Task: estimate the DFT-HSE06 result for Ta8Pt (Fmmm).
Answer: theoretical band gap 0.0 eV

Q: What does evGW0@r²SCAN give for Mg2Mn2Te3Se (Fmm2) (remark: not the ground state)?
A: The theoretical band gap is 2.7 eV.

Task: estimate the DFT-HSE06 result for CaZrO3 (11-20) (R3c) (5.6 Å thick film).
Answer: theoretical band gap 4.9 eV

Q: What does BEEF-vdW give for Sc6Ir5 (Immm)?
A: The theoretical band gap is 0.0 eV.

Q: What does DFT (LDA) give for Ni2SiGe (P21)?
A: The theoretical band gap is 0.0 eV.

Task: estimate the DFT-r2SCAN result for the (110) surface of Ti2TaMn3 (P4/mmm) (6.3 Å film) (remark: doubtful).
Answer: theoretical band gap 0.0 eV

Task: estimate the DFT-HSE06 result for Mg3ScNi4 (110) (P4/mmm) (8.7 Å thick film).
Answer: theoretical band gap 0.0 eV

Q: What does DFT-HSE06 give for a (110) film of WNi2 (about 11 Å thick ({111} on the underlying cubic axes), with Fe for the outermost Ni)?
A: The theoretical band gap is 0.0 eV.

Task: estimate the DFT-HSE06 result for Cr3OsS4 (P-1) (remark: doubtful).
Answer: theoretical band gap 0.2 eV

Q: What does DFT-PBEsol give for MgAs2O6 (P-31m)?
A: The theoretical band gap is 3.0 eV.

Task: estimate the DFT-r2SCAN result for Sr2Ru3O8 (110) (C2/m) (16.2 Å thick film).
Answer: theoretical band gap 0.2 eV

Q: What does DFT-HSE06 give for CaAgGe2 (010) (P21/m) (4.2 Å thick film)?
A: The theoretical band gap is 0.0 eV.

Q: What does DFT-r2SCAN give for CoPdNi2 (100) (I-4m2) (7.1 Å thick film)?
A: The theoretical band gap is 0.0 eV.

Q: What does HISS give for TaSn3S4Se4 (Pm)?
A: The theoretical band gap is 0.0 eV.

Q: What does revPBE0 give for BaSrCuSb (F-43m)?
A: The theoretical band gap is 1.3 eV.

Q: What does DFT-r2SCAN give for Cs2OsCl5Br (100) (I4mm) (14.6 Å thick film)?
A: The theoretical band gap is 0.2 eV.

Q: What does DFT-HSE06 give for the (010) surface of Sc5SeS5 (P-1) (10.9 Å film)?
A: The theoretical band gap is 0.0 eV.

Q: What does DFT-HSE06 give for Au2Ag7 (10-10) (P-62m) (20.6 Å thick film)?
A: The theoretical band gap is 0.0 eV.

Task: estimate the DFT-HSE06 result for TbGa2 (P6/mmm).
Answer: theoretical band gap 0.0 eV

Task: estimate the DFT-HSE06 result for a film, in (11-20) orientation, of BaSrPtSi (roughly 11 angstroms thick, using the ordered phase's crystallographic axes).
Answer: theoretical band gap 0.0 eV

Measurements on bulk CsPbCl2Br (alloy, Pnma) find a band gap of 2.88 eV.
Task: estimate the DFT-HSE06 result for CsPbCl2Br (101) (P4/mbm) (9.4 Å thick film).
Answer: theoretical band gap 4.0 eV

Task: estimate the GAM result for La4AgAl (P4/mmm).
Answer: theoretical band gap 0.0 eV

Task: estimate the DFT-HSE06 result for Hf2ZrMo3N6 (10-10) (P-62m) (8.8 Å thick film).
Answer: theoretical band gap 0.0 eV

Task: estimate the DFT-HSE06 result for a film, in (101) orientation, of CaCu4Zn2 (~8 Å thick, indexed on the ordered crystal's axes, outermost Cu replaced by Au).
Answer: theoretical band gap 0.0 eV